Simulation summary

## InGa3Al2N6 in P3m1
PBE0@PBE results
theoretical widest gap in the density of states around EF: 2.877 eV
theoretical gap between the highest occupied and lowest unoccupied levels: 2.877 eV

## (100) AlAs2Ga2Sb surface in Imm2, #44, slab thickness = 6.2 Å
PBEsol results
remark: doubtful
vacuum work function: 4.82 eV

## Mg2ZnO3 in P-3m1, Au substituting for Zn, 1 in 4
PBEsol results
a-axis length: 3.019 Å
lattice constant c: 7.476 Å
mean dopant-site bond length (CN = 6): 2.301 Å
relative variation of the volume per atom: 4.313 %

## Al6As3N2P in P31m, #157
r²SCAN results
ΔHf: -0.71 eV/atom

## (111) L12 TiZn3 surface, slab thickness = 8.9 Å
PET-OMat-S (machine-learned potential) results
E_surf: 1.31 J/m2

## GePt2Si in Pmc21, #26, substitutional Sb impurity at the Si site, 12.5% Sb-doped, at a (001) biaxial strain of +1% (ordered structure's axes)
PBEsol results
a-axis length: 3.688 Å
cell parameter along the b axis: 6.091 Å
lattice constant c: 5.700 Å
mean dopant-site bond length (CN = 8): 2.801 Å
relative variation of the volume per atom: 1.623 %

## Ni3S2 in R32, (0001) surface, 4.7 Å film
PBEsol results
vacuum work function: 5.35 eV

## 2H-tungsten disulfide in P63/mmc, #194
LDA results
theoretical electronic band gap: 0.82 eV
observed: band gap = 1.4 eV (layered van der Waals crystal, 300 K, ionic liquid-gated ambipolar transistor transfer curves)

## rock salt hafnium carbide, substitutional Si impurity at the C site, 1 out of 27
PBEsol results
substitution energy: 2.90 eV

## TaNbCS in Imm2, (010) surface, 4.7 Å film
PBEsol results
mean nearest-neighbor separation: 2.234 Å
slab thickness d between the centres of the outermost atoms: 3.188 Å
shortest nearest-neighbor distance: 2.084 Å

## TaNbN2 in P-6m2, neutral H interstitial, 36-atom cell
PBE results
near-Fermi-level density of states (DOS, window half-width ≈ 0.4 eV): 0.148 states/eV per atom

## AgZn2 in P63/mmc, #194
r²SCAN results
average volume per atom: 15.0 Å3/atom